Simulation summary

Formula & Space group & System & Theory & Remark & Result & experiment \\
\hline
MnNiP & Pnma & - & r2SCAN & - & N(E) within ~0.4 eV of E$_F$ 0.636 states/eV per atom; spin polarization near the Fermi level -9.65 %; maximum local spin moment 3.132 μ_B & - \\
Na$_2$SO & P31m & - & PBE & - & cell volume per atom 18 Å^3/atom & - \\
V$_2$AlC MAX phase & P6$_3$/mmc & pressure: 3 GPa & r2SCAN & - & N(E) within ~0.2 eV of E$_F$ 0.521 states/eV per atom & - \\
Cd$_2$Zn$_3$S$_3$Se$_2$ & R3m & - & r2SCANh & - & calculated energy band gap 2.3 eV & - \\
Cs2TiBrI5 & I4mm & - & LDA & - & theoretical density 5.194 g/cm³; nearest-neighbor distance averaged over all atoms 2.916 Å; a 7.779 Å; c lattice constant 10.87 Å; average distance from the Ti site to its 6 nearest neighbors 2.678 Å & - \\
SiGe & P3m1 & +2% biaxial strain in the (10-10) plane & GFN1-xTB (tight binding) & - & lowest zone-centre optic mode frequency (negative when imaginary) 57.11 cm⁻¹ & - \\
ZnMn$_2$Se$_4$ & Fd-3m & [001] axis strained uniaxially by +1% & PW91 & - & total magnetic moment per atom 1.1 μ_B/atom & - \\
ZnCl$_2$ & - & atomically thin sheet, under an in-plane biaxial strain of -2% & PBE & without LO-TO splitting & highest phonon wavenumber at q = 0 (without LO–TO splitting) 283 cm⁻¹ & - \\
TaNbS$_2$Te$_2$ & P3m1 & - & rev-vdW-DF2 & - & calculated energy band gap 0.0 eV & - \\
LaAlSe3 & P63/mmc & - & PBEsol & - & hole effective mass (harmonic mean over directions) 0.484 m_0 & - \\
VNbO$_4$ & Cmmm & [100] axis strained uniaxially by +2.4% & MACE-MPA-0 (machine-learned potential) & - & cell volume per atom 12 Å^3/atom & - \\
AuInSn & Cm & under biaxial strain of +1% in the (001) plane & MACE-MPA-0 (machine-learned potential) & - & cell volume per atom 26 Å^3/atom & - \\
VTaSe$_4$ & P-6m2 & ferromagnetic & PBE+D3(BJ) & - & total magnetic moment per atom 0.2 μ_B/atom & - \\
InAlPAs & Pmm2 & cell parameters taken from InGaPAs & PBE & - & K$_0$ 61 GPa & - \\
Pt & - & - & r2SCAN & - & N(E) within ~0.2 eV of E$_F$ 1.747 states/eV per atom; average band velocity magnitude at E$_F$ 4.364 10⁵ m/s; Hill-averaged shear modulus G$_H$ 49.10 GPa; polycrystalline Young's modulus (Hill) 139.0 GPa; elastic stiffness coefficient c$_{11}$ 331.5 GPa; elastic stiffness coefficient c$_{12}$ 246.3 GPa & shear modulus = 62 GPa, Young's modulus = 170 GPa (fcc), C11 = 346.7 GPa (fcc, 298 K), C12 = 251 GPa (fcc) \\
Mn$_3$IrAl$_3$Sn & P-6m2 & - & MACE-MPA-0 (machine-learned potential) & - & cell volume per atom 15 Å^3/atom & - \\
Cd$_2$Zn & I4/mmm & - & PBE & - & calculated energy band gap 0.0 eV & - \\
cubic WO$_3$ & - & under biaxial strain of -0.75% in the (001) plane & PBE & without LO-TO splitting & highest phonon wavenumber at q = 0 (without LO–TO splitting) 576 cm⁻¹ & - \\
SnSi4C5 & P3m1 & +3% uniaxial strain along [11-20] & rSCAN & - & calculated direct band gap 2.907 eV & - \\
SiC & P6$_3$/mmc & - & vdW-DF-C09 & - & N(E) within ~0.2 eV of E$_F$ 0.125 states/eV per atom; structural energy difference relative to the R3m form 744.1 meV/atom & - \\
WMoSe4 & P-6m2 & +3% biaxial strain in the (0001) plane & GW (G0W0 from PBEsol) & - & calculated energy band gap 1.0 eV & Mo0.5W0.5Se2 (monolayer, P63/mmc): optical gap = 1.65 eV (monolayer, 12 K, photoluminescence) \\
Ga$_3$PO$_7$ & R3m & (0001) in-plane biaxial strain of +3%, no out-of-plane cell relaxation & HSE06@PBE & - & calculated energy band gap 4.2 eV & - \\
AuCu7O4 & P2/m & - & PBEsol & - & calculated direct band gap 0.401 eV & - \\
CsCl-type RuSi & - & - & PET-OMat-S (machine-learned potential) & - & polycrystalline longitudinal sound velocity 6.918 km s⁻¹; transverse acoustic velocity v$_T$ in polycrystalline form 3.728 km s⁻¹; Debye temperature from elastic constants 531.8 K & - \\
LuNbO4 & P21 & - & PBEsol & - & Debye temperature from elastic constants 478.4 K & - \\
BaPbF2Cl2 & R-3m & - & PBE & - & average electron effective mass 1.00 m_0 & - \\
Ho2Mn2O7 & Fd-3m & - & PBE+U & - & a 9.996 Å & a = 9.905 Å (powder) \\
Pb$_3$C$_2$Ge & P3m1 & - & PET-OMat-S (machine-learned potential) & without LO-TO splitting & highest phonon wavenumber at q = 0 (without LO–TO splitting) 438 cm⁻¹ & - \\
CsCl-type CoFe & - & - & PBE & - & N(E) within ~0.2 eV of E$_F$ 0.646 states/eV per atom; average band velocity magnitude at E$_F$ 4.163 10⁵ m/s; spin polarization near the Fermi level -52.71 %; maximum local spin moment 2.821 μ_B & ordered moment = 2.9 μB (for Fe) \\
ZrWMo$_2$N$_4$ & P2/m & - & r2SCAN & - & ΔH$_f$ -0.7 eV/atom & - \\
Ag$_3$FBr$_2$ & P-3m1 & - & SevenNet-0 (machine-learned potential) & without LO-TO splitting & highest phonon wavenumber at q = 0 (without LO–TO splitting) 172 cm⁻¹ & - \\
LaYTe6 & Amm2 & +0.8% biaxial strain in the (001) plane & PBE & doubtful & N(E) within ~0.2 eV of E$_F$ 0.284 states/eV per atom & - \\